Simulation summary

| formula | space group | system | functional | compression modulus [GPa] | measured |
|---|---|---|---|---|---|
| Ag₂CuSn₃ | P6₃/mmc, #194 | - | MACE-MPA-0 (machine-learned potential) | 53 | - |
| BaPb₂Bi₂ | P3̄m1, #164 | - | DFT (PBE) | 23 | - |
| Cd₆S₅Se | P3m1, #156 | - | MACE-MPA-0 (machine-learned potential) | 49 | - |
| ordered Ta₀.₂₅Nb₀.₇₅P | R3̄m, #166 | - | DFT (PBEsol) | 187 | - |
| Y₃AlN₄ | Pm3̄m, #221 | - | DFT (PBEsol) | 174 | - |
| PdAg5Sn2 | Pmm2 | - | PET-OMat-S (machine-learned potential) | 80 | - |
| Co₉PtNi₂ | P4/mmm, #123 | - | PET-OMat-S (machine-learned potential) | 155 | - |
| W | Im3̄m, #229 | - | DFT (PBE) | 307 | bulk modulus 311 GPa (bcc) |
| RuCuCo | Imm2, #44 | - | PET-OMat-S (machine-learned potential) | 175 | - |
| LuAlTa₂O₈ | P2, #3 | - | MACE-MPA-0 (machine-learned potential) | 182 | - |
| MgZnGe₂O₆ | R3, #146 | - | DFT (PBEsol) | 177 | - |
| PtCo₂GaAl₂ | Cmmm, #65 | - | PET-OMat-S (machine-learned potential) | 173 | - |
| NbAs | I4₁md, #109 | lattice fixed to that of NbP | DFT (r2SCAN) | 258 | NbAs (tetragonal, I41md): bulk modulus 179.6 GPa (powder, 300 K, high-pressure XRD) |
| ScInGa₂O₆ | P3̄m1, #164 | - | DFT (PBEsol) | 191 | - |
| MgCu₇O₈ | Pm, #6 | - | MACE-MPA-0 (machine-learned potential) | 117 | - |
| RbLiTa2O6 | Pmm2 | - | SevenNet-0 (machine-learned potential) | 136 | - |